Computed values

Formula & Symmetry & experimental value & Theory & Result \\
\hline
vacancy-ordered double perovskite cesium chlorostannate & Fm3̄m & - & PBEsol & E_form -1.6 eV atom⁻¹ \\
Rb2PdSSe & Cm & - & PET-MAD-S 1.6 (machine-learned potential) & Hill shear modulus 16.92 GPa; Young's modulus (Voigt–Reuss–Hill average) 43.38 GPa; frequency of the highest optical mode at Γ in the computed cell 301.7 cm-1; energy per atom referenced to the Imm2 atomic arrangement -0.125 meV per atom; Poisson's ratio from the Hill-averaged bulk and shear moduli 0.282; longitudinal wave velocity of the polycrystalline aggregate 3.469 km/s \\
C₆H₄Br₂O₂Se & Pc & volume = 13.96 Å³/atom (120 K, diffraction) & CHGNet 0.3.0+D3(BJ) (machine-learned potential) & average volume per atom 14 Å³ per atom \\
C₆H₈N₂O₂ & P2₁/c & a = 3.997, b = 8.918, c = 8.925 Å (single crystal, 173 K, single-crystal X-ray diffraction, on the paper's own axes) & r²SCAN+D3(BJ) & a-axis length 3.961 Å; b 8.890 Å; lattice parameter c 8.812 Å; ρ 1.532 g cm⁻³; mean NN distance 1.163 Å; conventional-cell β 101.8 degrees \\